CoSn2 (space group I4/mcm), +3% biaxial strain in the (001) plane; r²SCAN; lowest optical phonon at the zone centre (negative if imaginary): 93.16 cm⁻¹
CdAl2S4 (space group Fd-3m), on the lattice of ZnAl2S4; PET-OMat-S (machine-learned potential) (remark: without LO-TO splitting); top optical phonon: 467 cm⁻¹ [expt.: unstrained CdAl2S4 (I-4): highest zone-centre phonon = 446.9 cm⁻¹ (single crystal, Raman scattering at room temperature)]